First-principles data

Crystal; Symmetry; System; Functional; Volume [Å³/atom]; observed
germanane (germanium monohydride); P-3m1, #164; -; r2SCAN+rVV10; 17; -
Pb2BiNbO6; C2/m; -; DFT-LDA; 15; -
Y3InN; Pm-3m, #221; -; GGA-PBEsol; 22; -
TiNbWAl9; Fmm2, #42; -; HSE; 15; -
ZrRu2Ge; Fm-3m, #225; -; HSE; 15; -
TaN; P-62m; at 6 GPa; PET-MAD-S 1.6 (machine-learned potential); 11; TaN (P-62m) at ambient pressure: volume 11.34 Å³/atom (diffraction)
HgO; P3221; +0.8% uniaxial strain along [0001]; r2SCAN+D3(BJ); 16; unstrained HgO (Imm2): volume 16.13 Å³/atom (diffraction)
Hf2NbTiN2; Amm2, #38; -; r²SCAN; 14; -